| Formula | Space group | Case | measured | Functional | Remark | Result |
|---|---|---|---|---|---|---|
| alpha-disodium disulfide | - | Br dopant on a S site (site 2 of 2), 16.7% Br | - | PBE | - | calculated energy separation between the highest filled and lowest empty states 0.000 eV |
| In3Al2GaS3Se3 | Cm | - | - | r2SCAN+rVV10 | doubtful: it includes the strain energy of another functional's geometry | enthalpy of formation -0.76 eV/atom |
| SnSi<sub>3</sub>C<sub>4</sub> | P-43m | - | - | PBEsol | - | ε(0) 11.6 |
| RuB2-type osmium diboride | - | (100) facet, 5.8 Å film | - | PBE | - | work function φ 5.09 eV |
| monoclinic hafnium dioxide | - | (001) facet, 10.3 Å film | - | PBEsol | - | E<sub>vac</sub> − E<sub>VBM</sub> 7.12 eV |
| lithium oxide bromide antiperovskite | - | neutral vacant O site, 40-atom cell | - | PBEsol | - | calculated largest spacing between adjacent energy levels near the Fermi level 2.642 eV; calculated energy separation between the highest filled and lowest empty states 1.169 eV |
| C | Fd-3m | B substituting for C, 1 in 54 | - | PBEsol+D3(BJ) | doubtful: it includes the strain energy of another functional's geometry | energy of substitution 1.19 eV |
| SnGe3Si2N8 | Pm | C substituting for N (site 7 of 8), 1 in 16 | - | PBEsol | - | net magnetic moment of the simulation cell (spin only) 1 Bohr magnetons; largest single-site spin moment (m<sub>max</sub>) 0.384 Bohr magnetons |
| Fe<sub>2</sub>SeTe | P-6m2 | (11-20) facet, 4.0 Å film | - | PBE | - | net magnetization 1.51 Bohr magnetons per atom |
| rutile germanium oxide | - | (101) facet, 4.8 Å film | - | PBEsol | - | specific surface energy 1.02 J m-2 |
| TaTiC2 | P4/mmm | - | - | PBEsol | - | atomic volume 10.5 Å³/atom |
| NaTl | Pm-3m | (110) surface, 10.9 Å film | - | PBE | - | work function φ 2.93 eV |
| potassium tantalum oxide (KTaO<sub>3</sub>) | Pm-3m | neutral native K interstitial, 40-atom cell | undoped KTaO3 (Pm-3m): band gap = 3.5 eV (powder, diffuse reflectance) | PBEsol | - | calculated largest spacing between adjacent energy levels near the Fermi level 1.912 eV; calculated energy separation between the highest filled and lowest empty states 0.000 eV |
| lithium hexafluorohafnate (Li<sub>2</sub>HfF<sub>6</sub>) | P-31m | (11-20) facet, 7.5 Å film | - | WC | - | E<sub>vac</sub> − E<sub>VBM</sub> 7.36 eV |
| CdMnCl4 | C2/m | sheet, 2 layers | - | LDA | doubtful | hole eff. mass (directional harmonic avg.) 1.529 m0 |
| AlBN<sub>2</sub> | Amm2 | - | - | rVV10 | doubtful: the cell and its end members may not have kept one structure | energy relative to the composition-weighted average of BN and AlN in their P-6m2 forms 200.9 meV atom⁻¹ |
| ScSrB<sub>4</sub>C<sub>4</sub> | P4/m | Nb dopant on a Sc site, 1 in 4 | - | PBE | - | DOS within ~0.4 eV of E<sub>F</sub> 0.106 states/eV per atom |
| Li<sub>2</sub>ClI | R-3m | - | - | LDA | - | calculated largest spacing between adjacent energy levels near the Fermi level 3.111 eV; calculated energy separation between the highest filled and lowest empty states 3.111 eV |
| alpha-titanium | P6<sub>3</sub>/mmc | (0001) facet, 13.7 Å film | Ti (P63/mmc): mean surface energy = 1.7 J/m² | PBEsol | - | specific surface energy 2.17 J m-2 |
| rutile (titania) | - | neutral vacant O site, 24-atom cell, O-rich | - | BLYP | doubtful: it includes the strain energy of another functional's geometry | formation enthalpy 5.13 eV |
| Sn<sub>4</sub>Cu<sub>3</sub>Au | C2/m | (010) facet, 10.5 Å film | - | PBEsol | - | specific surface energy 0.92 J m-2 |
| Al<sub>4</sub>CuRu | R-3m | neutral vacant Ru site, 24-atom cell | - | PBEsol | - | DOS within ~0.4 eV of E<sub>F</sub> 0.391 states/eV per atom |
| BiCdS<sub>2</sub>Br | C2/m | (010) facet, 6.0 Å film | - | PBEsol | - | conduction band minimum below the vacuum level 4.59 eV |
| Ca4AsSbO | I4mm | (100) surface, 11.4 Å film | - | PBEsol | - | average nearest-neighbor distance 2.556 Å; film thickness t from the outermost nuclear positions 9.580 Å; minimum interatomic distance 2.269 Å |